DFT results

1. N2S3O5 (P21/c): HSE06 hybrid DFT calculated energy band gap 4.02 eV
2. alpha-MoO3 (Pnma): HSE06 hybrid DFT calculated energy band gap 3.28 eV [experiment: band gap = 3.2 eV (orthorhombic alpha-MoO3)]
3. MgIn2GeN4 (Pc): G0W0 with spin-orbit coupling calculated energy band gap 2.26 eV
4. wurtzite CdS (P63mc): HSE06 hybrid DFT calculated energy band gap 2.18 eV [experiment: band gap = 2.5 eV]
5. Ge3Te2S (P-3m1): HSE06 hybrid DFT calculated energy band gap 0.38 eV
6. sylvite (KCl): r²SCAN+rVV10 calculated energy band gap 5.82 eV [experiment: band gap = 8.69 eV]
7. Bi3O2Se3 (I4/mmm): r²SCAN+rVV10 calculated energy band gap 0.59 eV
8. Ba3Te4O11 (P-1): HSE06 hybrid DFT calculated energy band gap 4.37 eV
9. PdTl2As (R3m): r2SCAN meta-GGA calculated energy band gap 0.00 eV
10. Sr2ZnSi2O7 (P-421m): G0W0 with spin-orbit coupling calculated energy band gap 7.08 eV
11. KGdPdO3 (C2/m): HSE06 hybrid DFT calculated energy band gap 2.42 eV
12. Na2PtS2 (Cmc21): HSE06 hybrid DFT calculated energy band gap 2.24 eV
13. In7CrSi4F24 (P-43m): PBE0 calculated energy band gap 3.01 eV
14. TlGe3SbTe5 (Cm): HSE06 hybrid DFT calculated energy band gap 0.32 eV
15. Nd5Ni6In11 (Cmmm): r2SCAN meta-GGA (remark: 4f levels left out) calculated energy band gap 0.00 eV
16. Cu2ZnSiTe4 (I-4): HSE06+D3 calculated energy band gap 1.46 eV [experiment: Cu2ZnSiTe4 (tetragonal, I-42m): band gap = 1.47 eV]
17. Hg3BeTe4 (I-42m): HSE06 hybrid DFT calculated energy band gap 0.80 eV
18. CaGe7P10 (P1): DD-r²SCANH with spin-orbit coupling calculated energy band gap 1.44 eV
19. Ag3AsSe3 (R3c): evGW0 calculated energy band gap 1.51 eV
20. Zn16Hf7WO32 (C2/m): r2SCAN meta-GGA calculated energy band gap 0.51 eV
21. PdRh2Nb4Te12 (C2/m): r²SCAN+rVV10 calculated energy band gap 0.00 eV
22. ordered BeSn0.5Ge0.5P2 (I-4): HSE06 hybrid DFT calculated energy band gap 1.62 eV
23. CO2 (Pa-3): HSE06 hybrid DFT calculated energy band gap 8.53 eV
24. Ba2NbF8 (Pnma): HSE06 hybrid DFT calculated energy band gap 3.43 eV
25. ErFe3Ge2 (P6/mmm): r2SCAN meta-GGA (remark: 4f levels left out) calculated energy band gap 0.00 eV
26. BaSrGdBiO6 (P21): r²SCAN+rVV10 calculated energy band gap 2.51 eV
27. Na2Lu2B2TeO10 (P21/c): HSE06 hybrid DFT calculated energy band gap 5.06 eV
28. wurtz-stannite Cu2CdSiSe4: HSE06 hybrid DFT calculated energy band gap 1.62 eV
29. CaLaGe3 (Cmcm): r2SCAN meta-GGA calculated energy band gap 0.00 eV
30. PaVO5 (C2/c): HSE06 hybrid DFT calculated energy band gap 4.43 eV
31. Sr8Ta15AsO48 (P1): r²SCANh calculated energy band gap 4.62 eV
32. NbS2Br2 (C2/m): HSE06 with spin-orbit coupling calculated energy band gap 2.33 eV